First-principles data

PBE+U run on Mg15Eu6Cd8C (Fm-3m) finished: largest local spin magnetic moment μ_spin = 6.740 μB
DFT-PBEsol run on LiTiO₂ (R3m) finished: density of states within about 0.2 eV of the Fermi energy = 0.370 states/eV per atom, average vF = 4.087 10⁵ m/s
DFT (LDA) run on antifluorite K₂Se, under biaxial strain of +1.5% in the (001) plane finished: volume = 35.4 Å^3/atom; vs measured: unstrained K2Se (Fm-3m): volume 37.69 Å³/atom (diffraction)
GW (G0W0 from PBEsol) run on Mo₂SeTe₃ (P3m1) finished: computed min. direct gap = 1.124 eV
DFT-PBE run on Fe₆Zn₂BN (P4/mmm) finished: volume = 10.9 Å^3/atom
DFT-PBEsol run on SnGeBi₂Te₅ (P1), P1 ordering, 44% unlike pairs finished: E − E(Cm ordering) = -0.559 meV/atom
DFT (r2SCAN) run on BaPbTi₂O₆ (Pmm2), +3% biaxial strain in (100), no Poisson relaxation (remark: doubtful: it relaxed to a cell whose proportions differ from the given one's by over 8%) finished: harmonic mean of the directional hole effective masses = 1.203 m_0, E_strained − E_unstrained = 15.10 meV/atom, avg. in-plane stress (+ = tension) = 5.993 GPa
DFT (LDA) run on Sn₂SSe (R3̄m) finished: volume = 24.2 Å^3/atom
MACE-MPA-0 (machine-learned potential) run on Bi₂Te₂Se, freestanding sheet, +0.8% equibiaxial in-plane strain finished: minimum optical phonon frequency ω_min at the Γ point (imaginary modes negative) = 35.21 cm⁻¹
PET-MAD-S 1.6 (machine-learned potential) run on Nb₇Co₆ mu phase, +2% biaxial strain in (0001), no Poisson relaxation finished: E_strained − E_unstrained = 15.15 meV/atom, avg. in-plane stress (+ = tension) = 8.330 GPa
DFT-PBE run on BeCu₄O₆ (R3̄m) (remark: doubtful) finished: density of states within about 0.4 eV of the Fermi energy = 0.468 states/eV per atom, largest local spin magnetic moment μ_spin = 0.503 μB
DFT-PBE run on PbZn₂SSe₂ (P3̄m1) finished: density = 6.787 g/cm³, avg. NN distance rNN = 2.728 Å, unit-cell parameter a = 3.898 Å, unit-cell edge length c = 9.816 Å, ⟨d⟩ from the Zn site to its 6 NNs = 2.664 Å